FeAs2 (Pnnm, no. 58) by DFT-HSE06 → calculated largest E_g near the Fermi energy 1.259 eV, calculated energy of the lowest unoccupied state relative to the highest occupied state 1.259 eV [measured: band gap 0.22 eV]
ordered ZnTe0.5Se0.5 (P-4m2, no. 115), S_Te, 1 in 8 by HSE06@PBE → calculated largest E_g near the Fermi energy 1.724 eV, calculated energy of the lowest unoccupied state relative to the highest occupied state 1.724 eV [measured: undoped ZnTe0.5Se0.5 (alloy, F-43m): band gap 2.12 eV]